First-principles data

In2GaAlSe6 (R3) by PW91 (remark: doubtful) => N(E) within ~0.2 eV of E_F 0.021 states/eV per atom
Fe4AsPCl2 (P4mm), no spin by DFT-r2SCAN => computed energy gap 0.00 eV
LuAl3O6 (R3) by SevenNet-l3i5 (machine-learned potential) (remark: without LO-TO splitting) => highest-frequency Γ mode without LO–TO splitting 719 cm-1
6R-calcium disilicide by DFT-PBEsol => N(E) within ~0.2 eV of E_F 0.176 states/eV per atom, G_H 39.53 GPa, Young's modulus E in the Hill approximation 98.80 GPa, elastic constant C11 133.2 GPa, elastic constant C12 55.90 GPa, elastic constant C13 34.75 GPa
ScGe2SbS5, two-dimensional crystal, -2% uniaxial strain along a shortest lattice vector by DFT-HSE06 (remark: doubtful) => EA 5.60 eV
zinc blende magnesia by DFT-r2SCAN => volume per atom 11.8 Å3/atom; vs measured: MgO (Fm-3m): volume = 9.44 Å³/atom (diffraction)
Ru6PdNiSi4 (Pm), -2.25% biaxial strain in the (001) plane by DFT-PBE => distance from nickel to the furthest atom in its first coordination sphere 2.844 Å, ε_zz (z normal to the (001) plane) 2.654 %
LaY2LuO6 (P3m1, trigonal) by HSE06@PBE => computed direct gap E_g,dir 6.079 eV
GaAs (gallium(III) arsenide), -3% uniaxial strain along [001] by Tersoff (force field) => volume per atom 22.3 Å3/atom; vs measured: unstrained GaAs (F-43m): volume = 22.59 Å³/atom (diffraction)
TaNb3As2P2 (Pmm2) by DFT-PBEsol => formation enthalpy -0.89 eV atom⁻¹
infinite-layer CaFeO2 (P4/mmm, tetragonal) by DFT-PBE => ρ 4.457 g/cc, average nearest-neighbor distance 2.071 Å, cell parameter a 3.849 Å, unit-cell edge length c 3.216 Å, mean Fe-site bond distance (CN = 4) 1.925 Å; vs measured: a = 3.891, c = 3.354 Å (diffraction)
In2AlBN4 (Cm, monoclinic) by HSE06@PBE => computed energy gap 1.72 eV
Heusler MnRh2Sn (Fm-3m, cubic) by DFT-PBEsol => N(E) within ~0.2 eV of E_F 0.495 states/eV per atom, average v_F 4.140 10⁵ m/s, spin polarization P close to the Fermi level 5.21 %, largest local spin magnetic moment μ_spin 3.718 μB
MoAg (R-3m, rhombohedral) by PET-OMat-S (machine-learned potential) => ΔE relative to P21/m 132.4 meV atom⁻¹
ZrTiGe2O8 (Immm, orthorhombic) by DFT-PBE => volume per atom 10.8 Å3/atom
HfSi5N8 (Pm, monoclinic) by GFN1-xTB (tight binding) (remark: without LO-TO splitting) => highest-frequency Γ mode without LO–TO splitting 964 cm-1
TaAs (P63/mmc) by DFT-HSE06 => computed energy gap 0.00 eV
cubic LaAlO3 (Pm-3m), -0.5% biaxial strain in the (001) plane by PBE+D3(BJ) => CBM effective mass 0.55 m0
ZrPtS2Se2, two-dimensional crystal, +4.5% uniaxial strain along a shortest lattice vector by MS2 => CBM effective mass 0.43 m0
NiHg4 (Im-3m, cubic), at 6 GPa by DFT (LDA) => minimum optical phonon frequency ω_min at the Γ point (imaginary modes negative) 30.24 cm-1
SnGe7O8 (Cm, monoclinic) by rVV10 => ρ 4.582 g/cc, average nearest-neighbor distance 1.965 Å, cell parameter a 9.467 Å, b 6.266 Å, unit-cell edge length c 9.227 Å, β (conventional cell) 90.50 °
VPtTe4 (P2/m, monoclinic), at 6 GPa by DFT-PBEsol => magnetic moment per atom 0.26 μB per atom
HfZrGe2O8 (I-4, tetragonal) by MACE-MPA-0+D3(BJ) (machine-learned potential) => formation enthalpy -2.82 eV atom⁻¹
IrCo2Ni (P3m1) by DFT-PBE => N(E) within ~0.2 eV of E_F 1.282 states/eV per atom, average v_F 2.578 10⁵ m/s, spin polarization P close to the Fermi level -26.24 %, largest local spin magnetic moment μ_spin 1.754 μB, isotropically averaged Drude plasma energy 5.476 eV, intraband plasma frequency ω_p (E ∥ ab) 6.163 eV